{"compound": "Al1 As3 Ga3 Sb1", "space_group": "#6", "method": "GFN1-xTB (tight binding)", "average volume per atom [Å3/atom]": 25}
{"compound": "BeScAlSe4", "space_group": "I-4", "method": "r2SCAN", "average volume per atom [Å3/atom]": 25}
{"compound": "Hg1 S4 Sn3", "space_group": "#65", "method": "PBEsol", "average volume per atom [Å3/atom]": 23}
{"compound": "Se1 Ta2", "space_group": "#129", "system": "uniaxial strain ∥ [110]: -1.6%", "experimental value": "unstrained Se1 Ta2 (P4/nmm): volume 18.67 Å³/atom (diffraction)", "method": "r2SCAN+D3(BJ)", "average volume per atom [Å3/atom]": 19}